Simulation summary

Crystal & Symmetry & System & Theory & Remark & Result & experiment \\
\hline
MoNiGeSi & P21/m & - & PBE & - & computed band gap 0.0 eV & - \\
Cd3Se3O10 & P21 & -3% biaxial strain in the (010) plane & PBE0@PBE & - & computed smallest direct gap 5.752 eV & unstrained Cd3Se3O10 (P21): band gap 4.39 eV (298 K, UV-vis diffuse reflectance) \\
cadmium monoxide & - & atomically thin sheet, on the lattice of SnO & LDA & doubtful & work function 5.7 eV & - \\
wurtzite InN & P63mc & - & PBE0 & - & computed band gap 1.4 eV & band gap 0.7 eV (approximate) \\
Sn3Ge3N8 & R-3m & - & r²SCAN & doubtful & energy of formation 0.1 eV per atom & - \\
1T-TiSe2 & P-3m1 & -0.8% biaxial strain in the (0001) plane & LDA & - & lowest optical phonon at the zone centre (negative if imaginary) 143.2 cm⁻¹ & - \\
Zr2VRu3Si3 & Amm2 & - & PBE & - & longest distance from V to its first shell of neighbours 3.036 Å & - \\
LaRhGe3 & I4mm & -3% biaxial strain in the (110) plane & optB88-vdW & - & volume 20 Å³ per atom & - \\
SnPtS4 & P-3m1 & - & LDA & doubtful: it includes the strain energy of another functional's geometry & energy of formation -0.5 eV per atom & - \\
Mn3Ge & P6_3/mmc & - & r²SCAN & - & largest spin moment on one atom 2.472 μB & ordered moment 2 μB (hexagonal, for Mn, neutron diffraction) \\
Mg2Cd4SeTe5 & Pmm2 & - & PBE0@PBE & - & computed band gap 2.6 eV & - \\
LaTiNS2 & I2_12_12_1 & - & MACE-MPA-0 (machine-learned potential) & - & energy of formation -1.6 eV per atom & - \\
caesium silver indium chloride double perovskite & Fm-3m & - & r²SCAN & - & energy of formation -1.7 eV per atom & - \\
TiTaNi2Al4 & Pmm2 & - & PBEsol & - & volume 14 Å³ per atom & - \\
diantimony trisulfide & - & atomically thin sheet, +2.25% biaxial strain in its plane & PBEsol & - & ionization potential 5.5 eV & - \\
In4O4SeS & P-6m2 & +0.5% biaxial strain in the (0001) plane & r²SCAN & - & energy relative to the unstrained cell 0.536 meV/atom; mean in-plane stress, positive in tension 1.066 GPa & - \\
Li2Fe3TeO8 & P6_3mc & +3% biaxial strain in the (0001) plane & PBE & - & lattice constant a 6.134 Å; lattice constant c 9.688 Å; density 4.597 g/cm³; mean distance to the nearest neighbour 1.978 Å; shortest distance from O to its first shell of neighbours 1.849 Å; longest distance from O to its first shell of neighbours 2.163 Å & - \\
palladium ditelluride & Pa-3 & - & PET-OMAD-S (machine-learned potential) & without LO-TO splitting & top optical phonon 170 cm⁻¹ & - \\
Nb5B6 & Cmmm & - & PBEsol & - & energy of formation -0.8 eV per atom & - \\
Al2PAs & R3m & on the lattice of Ga2PAs & PBE & without LO-TO splitting & top optical phonon 406 cm⁻¹ & - \\
RuCo2Ni2Si10 & I4mm & -1.5% biaxial strain in the (001) plane & PBEsol & - & strain normal to the (001) plane 1.985 % & - \\
GeSi3 & P3m1 & -1.5% biaxial strain in the (0001) plane & PBE & - & lowest optical phonon at the zone centre (negative if imaginary) 86.24 cm⁻¹ & - \\
AlB3N4 & P-4m2 & +3% biaxial strain in the (110) plane & LDA & - & hole mass (harmonic mean over directions) 0.754 m_e; energy relative to the unstrained cell 23.76 meV/atom; mean in-plane stress, positive in tension 18.29 GPa & - \\
AgAu2 & Immm & - & PET-OMat-S (machine-learned potential) & - & volume 18 Å³ per atom & - \\
CaCdMo2O8 & I-4 & - & PBEsol & - & volume 12 Å³ per atom & - \\
rhombohedral Sb & R-3m & - & r²SCAN & doubtful & density of states within about 0.2 eV of the Fermi level 0.052 states/eV per atom & - \\
Ta2WCN2 & Pm & +3.6% uniaxial strain along [001] & r²SCAN & - & density of states within about 0.2 eV of the Fermi level 0.137 states/eV per atom; energy relative to the unstrained cell 19.01 meV/atom; uniaxial stress, positive in tension 15.06 GPa & - \\
H2InFeS4 & Pm & - & PBEsol & - & density 3.811 g/cm³; mean distance to the nearest neighbour 1.943 Å; lattice constant a 3.550 Å; lattice constant b 4.473 Å; lattice constant c 8.444 Å; β of the conventional cell 102.1 ° & - \\
tungsten(IV) oxide & P2_1/c & on the lattice of ZrO2 & PBE & - & mean distance to the nearest neighbour 2.094 Å; mean distance from the W site to its 7 nearest neighbours 2.169 Å & - \\
PdNiSn2 & Pmn2_1 & - & PET-OMat-S (machine-learned potential) & without LO-TO splitting & top optical phonon 198 cm⁻¹ & - \\
MoN & P63/mmc & +0.8% uniaxial strain along [0001] & PBEsol & - & volume 10 Å³ per atom & unstrained MoN (P63mc): volume 10.01 Å³/atom (diffraction) \\
Ta2AsP & Imm2 & -0.5% uniaxial strain along [010] & PBE & - & density of states within about 0.2 eV of the Fermi level 0.137 states/eV per atom; energy relative to the unstrained cell 0.282 meV/atom; uniaxial stress, positive in tension -1.012 GPa & - \\